## N in Pa-3, No. 205
r²SCAN+D3(BJ) results
computed band gap: 7.7 eV
experimental value: N2 (Pa-3): optical gap = 8.5 eV (film, 6 K, VUV absorption)

## GaFeRuCr in F-43m, No. 216
PBEsol results
computed band gap: 0.0 eV